First-principles data

Compound  Symmetry  Functional  Remark  E_form [eV/atom]  lab value
Heusler Ni2MnSn  Fm-3m  GGA-PBEsol  -  -0.16  formation enthalpy -118.8 kJ/mol, or -0.3078 eV/atom (298 K, direct reaction calorimetry)
Sc2GaAl3N6  Cm, monoclinic  SevenNet-l3i5 (machine-learned potential)  -  -1.29  -
ZnSe  P63/mmc, hexagonal  PBE+D3(BJ)  -  -0.41  ZnSe (F-43m): formation enthalpy -163 kJ/mol (298 K)
YScAl2N4  P2/m, monoclinic  SevenNet-l3i5 (machine-learned potential)  -  -1.35  -
ThPb  I41/amd, tetragonal  GGA-PBEsol  -  -0.27  -
TiVF6Cl2  Fm-3m  GGA-PBE  -  -2.11  -
YAl5N6  P-3m1, trigonal  DFT-LDA  -  -1.74  -
ordered LiIn0.5Al0.5S2  I-4, tetragonal  PET-MAD-S 1.6 (machine-learned potential)  -  -1.33  -
ZrSiO4  P-4m2, tetragonal  DFT-LDA  -  -2.99  ZrSiO4 (zircon, I41/amd): formation enthalpy -2033.4 kJ/mol (298 K)
ramsdellite MnO2  -  GGA-PBE  doubtful: it includes the strain energy of another functional's geometry  -1.77  formation enthalpy -520.1 kJ/mol (orthorhombic, 298 K)
L12-ordered NiPt3  -  r²SCAN  doubtful: it includes the strain energy of another functional's geometry  -0.09  -
L10 MnGa  -  GGA-PBEsol  -  -0.15  -
NiO  R-3m  GGA-PBE  doubtful  -0.67  formation enthalpy -239.7 kJ/mol, or -1.242 eV/atom (powder, 298 K, experimental value from Kubaschewski's thermochemical tables)
MoAg  P21/m  PW91  doubtful: it includes the strain energy of another functional's geometry  0.41  -
hexagonal WO3  P6/mmm, hexagonal  r²SCAN  -  -2.27  WO3 (P21/c): formation enthalpy -195.7 kcal/mol (298 K)
Pr2Ni12As7  P-6, hexagonal  GGA-PBE  -  -0.52  -
ordered Sn0.5Ge0.5Se  P4/mmm, tetragonal  r²SCAN  -  -0.24  -
ordered In0.5GaAl0.5Se3  R3, rhombohedral  GGA-PBE  doubtful: it includes the strain energy of another functional's geometry  -0.50  -
Sr2AlNbO6  P4/mmm, tetragonal  GGA-PBEsol  -  -3.05  -
Cs4BiTaCl12  P-3m1, trigonal  GGA-PBEsol  -  -1.66  -
Co4HfTaSi4  Cmmm  GGA-PBE  -  -0.63  -
Hg4SnSe4Te  R3m, rhombohedral  GGA-PBE  -  -0.12  -
PbSi3C4  P3m1  GGA-PBEsol  -  0.36  -
antiperovskite La3InO  Pm-3m, cubic  MACE-MPA-0 (machine-learned potential)  -  -1.50  -